Simulation summary

| crystal | symmetry | case | method | remark | result | observed |
|---|---|---|---|---|---|---|
| B20 RhGe | P213 | - | GGA-PBE | - | calculated E$_{gap}$ 0.00 eV | band gap 0 eV (a metal, no gap) |
| Th2Pd2Sn | Cmmm | - | r²SCAN | - | decomposition energy (negative if stable) 46 meV per atom; density of states at the Fermi level 0.70 per eV per atom | - |
| ScMgIn | P3m1 | compare: mixture | GGA-PBEsol | - | DFT energy gap at the PBEsol level 0.00 eV | - |
| manganese uranate (MnUO$_{4}$) | R-3m | - | r2SCAN+rVV10 | - | largest local moment 4.16 μ_B; μ_0M_s 0.00 T; energetic preference for ferromagnetism over the lowest-lying alternative ordering -8 meV per magnetic atom | - |
| seleninyl bromide (SeOBr$_{2}$) | Pmn2$_{1}$ | - | r2SCAN+D4 | - | calculated direct band gap 2.91 eV | - |
| Ti4N5 | C2/m | - | GGA-PBE | - | volume per atom 10.4 Å^3/atom | - |
| LaCu$_{2}$Cd | R-3m | - | the learned potential PET-MAD, at its own relaxed structure and not DFT's | - | MLIP-relaxed volume 20.60 Å^3/atom; MLFF-predicted E$_{form}$ after MLFF relaxation -0.186 eV atom⁻¹; MLIP energy above competing phases (MLIP-relaxed structures) 70 meV per atom | - |
| Na$_{2}$Cu$_{2}$TeO$_{6}$ | C2/m | - | r²SCAN | - | largest local moment 0.65 μ_B; μ_0M_s 0.00 T | - |
| Li$_{5}$Ni$_{2}$H$_{13}$ | P3m1 | - | r²SCAN | - | D$_{calc}$ 1.78 g/cc; decomposition energy (negative if stable) 35 meV per atom; cohesion energy 2.63 eV atom⁻¹ | - |
| KAgS | P6$_{3}$/mmc | compare: structure | RPBE against the same structure | - | DFT-RPBE total energy minus that of the lower structure reported for this attempt 101 meV per atom | - |
| cubic Laves phase ZrMn$_{2}$ | - | spin-unpolarized | GGA-PBE | - | E$_{form}$ -0.15 eV atom⁻¹ | ZrMn2 (P63/mmc): formation enthalpy -66.6 kJ/mol, or -0.2301 eV/atom (high-temperature drop calorimetry) |
| Nb$_{2}$VAl | P4$_{2}$/mmc | - | r²SCAN | - | largest local moment 1.59 μ_B; μ_0M_s 0.00 T; absolute value of the spin polarization at E$_{F}$ 0.0 %; energetic preference for ferromagnetism over the lowest-lying alternative ordering -32 meV per magnetic atom | - |
| B2 LiHg | - | - | r²SCAN | - | D$_{calc}$ 9.61 g/cc; cohesion energy 1.40 eV atom⁻¹; density of states at the Fermi level 0.29 per eV per atom | - |
| rhenium tetraboride (ReB$_{4}$) | P6$_{3}$/mmc | - | r²SCAN | - | E$_{form}$ -0.20 eV atom⁻¹ | - |
| Tm$_{4}$Ni$_{2}$InGe$_{4}$ | C2/m | - | GGA-PBE | 4f levels left out | calculated E$_{gap}$ 0.00 eV | - |
| LiBe2BC2 | I4/mmm | - | r²SCAN | - | E$_{form}$ -0.14 eV atom⁻¹ | - |
| lutetium trifluoride (LuF$_{3}$) | P6$_{3}$/m | - | r2SCAN+rVV10 | - | D$_{calc}$ 7.77 g/cc; cohesion energy 6.24 eV atom⁻¹ | LuF3 (Pnma): density 8.3 g/cm³ |
| LaVSe$_{3}$ | Cmcm | - | GGA-PBE | - | D$_{calc}$ 6.12 g/cc; decomposition energy (negative if stable) 189 meV per atom; cohesion energy 4.69 eV atom⁻¹; density of states at the Fermi level 0.64 per eV per atom | - |
| R-niobia | - | - | HSE | - | E$_{form}$ -2.75 eV atom⁻¹ | Nb2O5 (phase not stated): formation enthalpy -454 kcal/mol (298 K) |
| Ba$_{5}$(BO$_{3}$)$_{2}$Te$_{2}$ | P-6m2 | - | GGA-PBE | - | calculated E$_{gap}$ 1.48 eV | - |
| NpGa$_{2}$ | P6/mmm | - | r²SCAN | - | D$_{calc}$ 9.57 g/cc; decomposition energy (negative if stable) -75 meV per atom; cohesion energy 3.90 eV atom⁻¹; density of states at the Fermi level 0.50 per eV per atom | - |
| LiAlB$_{14}$ | Imma | - | diffusion Monte Carlo on cohesion (with LDA's fixed nodes, against r2SCAN) | - | DMC correction to the cohesive energy -0.16 eV atom⁻¹ | - |
| HgV$_{2}$I$_{4}$ | Fd-3m | - | r2SCAN+U+rVV10 | - | largest local moment 2.79 μ_B; μ_0M_s 0.27 T; energetic preference for ferromagnetism over the lowest-lying alternative ordering 12.5 meV per magnetic atom | - |
| TlTaO$_{3}$ | I4$_{1}$md | - | r²SCAN | - | D$_{calc}$ 9.52 g/cc; cohesion energy 6.19 eV atom⁻¹ | - |